DFT results

Cs2HgS2 (Pbam, #55), +1.2% (010) biaxial strain / DFT (PBEsol) / cell length a: 8.013 angstrom / b: 9.987 angstrom / unit-cell edge length c: 4.578 angstrom / calculated density: 4.809 g/cc / average nearest-neighbor distance ⟨dNN⟩: 2.814 angstrom / d_min(Cs–first shell): 3.564 angstrom
Ti2CuAl (Cmmm, #65), +3.6% [100] uniaxial strain / DFT (r2SCAN) / cell length a: 5.594 angstrom / b: 7.638 angstrom / unit-cell edge length c: 2.850 angstrom / calculated density: 5.081 g/cc / average nearest-neighbor distance ⟨dNN⟩: 2.763 angstrom / d_min(Ti–first shell): 2.763 angstrom
GaSe, two-dimensional crystal / DFT (PBEsol) / cell length a: 3.752 angstrom / average nearest-neighbor distance ⟨dNN⟩: 2.455 angstrom / vertical distance between the top and bottom atoms: 4.810 angstrom / d_min(Ga–first shell): 2.442 angstrom / d_max from Ga to its first coordination shell: 2.469 angstrom
lithiophilite (LiMnPO4) / DFT (PBEsol) (remark: not the ground state) / cell length a: 10.39 angstrom / b: 6.078 angstrom / unit-cell edge length c: 4.719 angstrom / calculated density: 3.497 g/cc / average nearest-neighbor distance ⟨dNN⟩: 1.708 angstrom / minimum Mn–neighbor distance d_min: 2.107 angstrom [experiment: a = 10.419, b = 6.088, c = 4.73 Å (150 K, four-circle X-ray diffraction, on the paper's own axes), density = 3.34 g/cm³ (lithiophilite, specific gravity)]
PtNiGeSi (Pmn21, #31), +3% [010] uniaxial strain / DFT-LDA / cell length a: 3.412 angstrom / b: 5.649 angstrom / unit-cell edge length c: 5.785 angstrom / calculated density: 10.56 g/cc / average nearest-neighbor distance ⟨dNN⟩: 2.382 angstrom / d_min(Si–first shell): 2.335 angstrom
Ga4Cl7 (R-3m, #166), under an applied pressure of 2 GPa / DFT (r2SCAN) / cell length a: 6.717 angstrom / unit-cell edge length c: 41.19 angstrom / calculated density: 3.263 g/cc / average nearest-neighbor distance ⟨dNN⟩: 2.393 angstrom / d_min(Cl–first shell): 2.164 angstrom / d_max from Cl to its first coordination shell: 2.351 angstrom
Al4NP2As (Amm2, #38), under an applied pressure of 8 GPa / DFT (PBEsol) / cell length a: 3.570 angstrom / b: 7.324 angstrom / unit-cell edge length c: 10.23 angstrom / calculated density: 3.213 g/cc / average nearest-neighbor distance ⟨dNN⟩: 2.108 angstrom / avg. 1NN shell distance (Al site): 2.179 angstrom
WMoO6 (Pmm2, #25) / DFT (PBEsol) / cell length a: 3.766 angstrom / b: 7.489 angstrom / unit-cell edge length c: 3.952 angstrom / calculated density: 5.598 g/cc / average nearest-neighbor distance ⟨dNN⟩: 1.818 angstrom / d_min(W–first shell): 1.766 angstrom
Ba2SrTi3O9 (Cmmm), -2% biaxial strain in the (001) plane / DFT (PBEsol) / cell length a: 5.474 angstrom / b: 16.40 angstrom / unit-cell edge length c: 4.002 angstrom / calculated density: 6.006 g/cc / average nearest-neighbor distance ⟨dNN⟩: 2.101 angstrom / d_min(Ba–first shell): 2.735 angstrom
K3GdO3 (C2/m) / PBE+U / cell length a: 7.511 angstrom / b: 12.24 angstrom / unit-cell edge length c: 7.067 angstrom / conventional unit cell angle β: 96.40 degrees
PtPdSi (P-62m, #189), -0.5% (0001) biaxial strain / DFT (PBE) / cell length a: 6.428 angstrom / unit-cell edge length c: 3.691 angstrom / calculated density: 12.43 g/cc / average nearest-neighbor distance ⟨dNN⟩: 2.450 angstrom / d_min(Pd–first shell): 2.534 angstrom / d_max from Pd to its first coordination shell: 2.902 angstrom
KNaH4N2 (Pm), at 3 GPa / DFT (r2SCAN) / cell length a: 4.182 angstrom / b: 3.453 angstrom / unit-cell edge length c: 5.715 angstrom / calculated density: 1.897 g/cc / average nearest-neighbor distance ⟨dNN⟩: 1.400 angstrom / d_min(N–first shell): 1.022 angstrom